r2SCAN gives the (11-20) surface of InGaNAs (space group R3m) (3.7 Å film) (remark: doubtful: it includes the strain energy of another functional's geometry) a surface energy of 0.01 J/m². PBE predicts that iodine replacing selenium (next to 3 Sn) in a sheet of Sn2TiSe6 (on 1 of 18 sublattice sites) has a density of states within about 0.4 eV of the Fermi level of 0.209 states/eV per atom. r2SCAN gives Nb substituting for W in ZrW2 (space group Fd-3m) (1 in 16) a substitution energy of 0.30 eV. PBE gives GaAlN2 (space group Cm) a formation energy of -0.93 eV per atom. LDA predicts that a 2D slab of orthorhombic SnGeSe2 (space group Pmc2_1) (1 monolayer) (remark: doubtful) has an electron affinity of 4.08 eV. PBEsol predicts that orthorhombic platinum digermanide (PtGe2) (space group Pnnm) has a lattice constant a of 5.772 Å, a lattice constant b of 6.209 Å, a lattice constant c of 2.919 Å, a density of 10.80 g/cm³, a mean distance to the nearest neighbour of 2.501 Å and a shortest distance between two atoms of 2.501 Å. In experiments on it, a = 5.779, b = 6.197, c = 2.914 Å (diffraction, on the paper's own axes). EAM (force field) gives orthorhombic NiPtFe2 (space group Pmmm) a bulk modulus of 167 GPa. TPSS predicts that a neutral missing oxygen atom in delafossite silver aluminium oxide (space group R-3m) (vs. pure elements, 28 atoms/cell) (remark: doubtful: it includes the strain energy of another functional's geometry) has a formation energy of 4.62 eV. SevenNet-0 (machine-learned potential) predicts that a neutral missing germanium atom in monoclinic NiPdGeSi (space group P2_1/m) (vs. pure elements, 32 atoms/cell) has a formation energy of 1.21 eV. PBE gives a 2D slab of rhombohedral NbBiC2 (space group R3m) (layer count 2) a calculated band gap of 0.00 eV. PBE predicts that a neutral missing gallium atom in rhombohedral AlGaPSb (space group R3m) (periodic cell with 28 atoms) has a mean outward shift of the defect site's first shell of neighbours of -0.344 Å and a largest shift of a host atom of 0.446 Å. CHGNet 0.3.0 (machine-learned potential) predicts that a (110) slab of chalcopyrite copper indium disulfide (space group I-42d) (slab thickness = 3.9 Å) has a surface energy of 0.20 J/m². LDA gives SnZnS2 (space group R3m) (remark: doubtful) a mean electron effective mass of 0.44 electron masses. PBE+D3(BJ) predicts that a sheet of TiSSe (space group R3m) (1 layer) has a mean distance to the nearest neighbour of 2.473 Å, a height between the outermost atoms of 3.130 Å and a lattice constant a of 3.377 Å. r2SCAN predicts that a (001) slab of cubic manganese monogermanide (MnGe) (space group P2_13) (slab thickness = 9.5 Å) has a work function of 4.35 eV. PBE gives a (11-20) slab of rhombohedral Zn4MnSe5 (space group R3m) (slab thickness = 6.1 Å) an ionization potential of 5.11 eV.